How well do first-principles methods describe C8H10MnN12 (P-1)?

Volume. In the lab it is 10.41 Å³/atom (100 K, diffraction). Calculations give 9.98 Å³/atom with r2SCAN+rVV10.